PBEsol gives a sheet of Ti2Te3S (on the lattice of Mo2Te3S) a mean nearest-neighbour distance of 2.551 angstrom, a thickness excluding van der Waals radii of 3.896 angstrom and a ⟨d_NN⟩ (Ti site, 6-fold coordination) of 2.662 angstrom. PBEsol gives ScInN2 (Cm) (remark: doubtful: it includes the strain energy of another functional's geometry) an enthalpy of formation of -0.87 eV/atom. r2SCAN gives Li₂AsPS₆ (Cm, #8) (biaxial ε_∥ = +1%, (100) plane) a hole conductivity effective mass (directional harmonic mean) of 1.132 m_0, a strain-induced change in total energy of 0.360 meV per atom and an average in-plane stress (tensile positive) of 0.329 GPa. HSE06 predicts that a sheet of Sn2SSe (on the lattice of Ge2SSe) has a calculated energy gap of 1.58 eV. PBE predicts that GaBNAs (Pmm2, #25) has a density of states within about 0.2 eV of the Fermi energy of 0.357 states/eV per atom and a mean Fermi velocity ⟨v_F⟩ of 5.744 10⁵ m/s. LDA predicts that AgAuSb (P4/nmm, #129) has a mass density of 10.89 g/cm³, a mean nearest-neighbour distance of 2.763 angstrom, a lattice parameter along the a axis of 4.616 angstrom, a unit-cell parameter c of 6.107 angstrom and a ⟨d_NN⟩ (Ag site, 6-fold coordination) of 2.871 angstrom. PET-OMat-S+D3(BJ) (machine-learned potential) gives K₂Li₃GaO₄ (P2₁/c, #14) (biaxial ε_∥ = +1.6%, (001) plane) a cell volume per atom of 12.5 Å^3/atom. PET-OMat-S (machine-learned potential) gives La3Al3N2O6 (Cm) (+1.2% uniaxial strain along [001]) a cell volume per atom of 15.4 Å^3/atom. PBEsol predicts that ZnHg₃SeTe₃ (P4/mmm, #123) has a cell volume per atom of 25.2 Å^3/atom. LDA gives Cu6STe5 (Pmm2) (+0.5% biaxial strain in the (001) plane) (remark: doubtful: it includes the strain energy of another functional's geometry) a strain-induced change in total energy of 1.278 meV per atom. rev-vdW-DF2 gives WTiSe₂Te₂ (P6̄m2, #187) a density of states within about 0.2 eV of the Fermi energy of 0.458 states/eV per atom. r²SCAN+D3(BJ)-ATM predicts that S (P3₁21, #152) has a cell volume per atom of 25.3 Å^3/atom. Measurements on S (Fddd) find a volume of 25.76 Å³/atom (298 K, diffraction). r2SCAN predicts that NaBiTi₂O₆ (C2/m, #12) (+2% equibiaxial strain in (100), other strain components zero) (remark: doubtful) has a hole conductivity effective mass (directional harmonic mean) of 1.165 m_0. PET-MAD-S 1.6 (machine-learned potential) predicts that ZrTa₄C₅ (R3̄m, #166) has a lowest optical-branch frequency at the BZ center (negative for an imaginary mode) of 74.67 cm⁻¹. MACE-MPA-0 (machine-learned potential) gives Mg₂Zn₃O₅ (R3m, #160) a lowest optical-branch frequency at the BZ center (negative for an imaginary mode) of 63.74 cm⁻¹. PBE predicts that Li₂HfWO₆ (C2, #5) (uniaxial strain ∥ [001]: +1.6%, transverse dimensions constant) has a calculated energy gap of 3.50 eV.